DFT results

When a neutral interstitial copper atom in Na$_3$LiI$_4$ (P-43m, No. 215) (cell size N$_{atoms}$ = 32) is calculated with PBE, the net spin moment of the cell is 1 μB and the largest spin moment on one atom is 0.179 μB.
When the (10-10) surface of ScInN2 (R-3m) (3.8 Å film) is calculated with vdW-DF-C09 (remark: doubtful: it includes the strain energy of another functional's geometry), the surface energy is 2.04 J/m2.
When a (110) slab of CdZnTe$_2$ (I-42d, No. 122) (11.1 Å slab) is calculated with PBE, the ionization energy is 5.28 eV.
We ran HSE06 on rhombohedral BiI$_3$ and found that its computed smallest direct gap is 3.019 eV. Measurements on it find a smallest direct gap of 1.96 eV (single crystal, spectroscopic ellipsometry).
When Nb$_4$NiSn (P4/mcc, No. 124) is calculated with PBEsol, the computed band gap is 0.00 eV.
We ran PBE on cadmium substituting for indium in InF$_3$ (R-3c, No. 167) (substitution level 1/8) and found that its substitution energy is 4.26 eV.
When a (100) slab of K$_2$Zn$_6$O$_7$ (P4$_2$/mnm, No. 136) (10.8 Å slab) is calculated with r²SCAN, the computed band gap is 1.57 eV.
We ran PET-MAD-S 1.6 (machine-learned potential) on AlGaP$_2$ (Cm, No. 8) and found that its energy of formation is -0.41 eV/atom.
We ran PBEsol+D3(BJ) on SnGe$_3$ (P3m1, No. 156) and found that its density of states within about 0.2 eV of the Fermi level is 0.089 states/eV per atom.
We ran PBE on a (10-10) slab of InSc$_2$N$_3$ (P-3m1, No. 164) (11.2 Å slab) and found that its ionization energy is 3.72 eV.
We ran HSE06@PBE on an isolated sheet of Hf$_2$PS$_2$Cl (Pm, No. 6) (2-layer slab) and found that its computed band gap is 0.91 eV.
We ran PBE on face-centered tetragonal In and found that its density of states within about 0.2 eV of the Fermi level is 0.452 states/eV per atom and its mean Fermi velocity is 14.60 10⁵ m/s.
When a neutral N vacancy (next to 6 Sc) in Sc4AlN5 (C2/m) (30-atom cell, from the pure elements) is calculated with PET-OMat-S (machine-learned potential), the defect formation energy is 3.77 eV.
We ran PBEsol on the (111) surface of Mn3Ge (Pm-3m) (4.1 Å film) and found that its work function is 4.83 eV.
We ran PBEsol on a (010) slab of NbW$_2$Mo$_2$ (Fmmm, No. 69) (9.0 Å slab) and found that its density of states within about 0.2 eV of the Fermi level is 0.779 states/eV per atom.
When the (111) surface of NiSi2 (Fm-3m) (12.4 Å film) is calculated with LDA, the density of states within about 0.2 eV of the Fermi level is 0.311 states/eV per atom.